First-principles data

1. KNbO3 [P4mm]: r2SCAN formation energy -2.78 eV atom⁻¹ [expt.: KNbO3 (orthorhombic perovskite, Amm2): formation enthalpy = -1336 kJ/mol (powder, 298 K, oxide melt solution calorimetry with thermochemical cycle)]
2. Ga₄As₃P [P4̄3m, No. 215]: r2SCAN formation energy -0.47 eV atom⁻¹
3. Na₃LiMo₄O₁₂ [Im3̄m, No. 229]: r2SCAN formation energy -2.17 eV atom⁻¹
4. LiMnSiO₄ [Imma, No. 74]: r2SCAN formation energy -2.50 eV atom⁻¹
5. MgZnO₂ [P3m1, No. 156]: r2SCAN formation energy -2.25 eV atom⁻¹
6. B3 BeTe: r2SCAN formation energy -0.47 eV atom⁻¹
7. CsSiI₃ [R3m, No. 160]: r2SCAN formation energy -0.81 eV atom⁻¹
8. POCl₂F [Pnma, No. 62]: r²SCAN+rVV10 formation energy -1.72 eV atom⁻¹
9. orthorhombic perovskite RbNbO₃: r2SCAN formation energy -2.70 eV atom⁻¹
10. LiMnPO₄ [Pna2₁, No. 33]: r2SCAN formation energy -2.40 eV atom⁻¹